Q: What does DFT-PBEsol give for Ag2CdSiSe3Te [Cm, No. 8]?
A: The bulk modulus B is 52 GPa.

Measurements on Cs2LiYCl6 (Fm-3m) find a volume of 28.82 Å³/atom (diffraction).
Q: What does PET-OMat-S+D3(BJ) (machine-learned potential) give for CLYC (Cs2LiYCl6)?
A: The average volume per atom is 28.4 A^3/atom.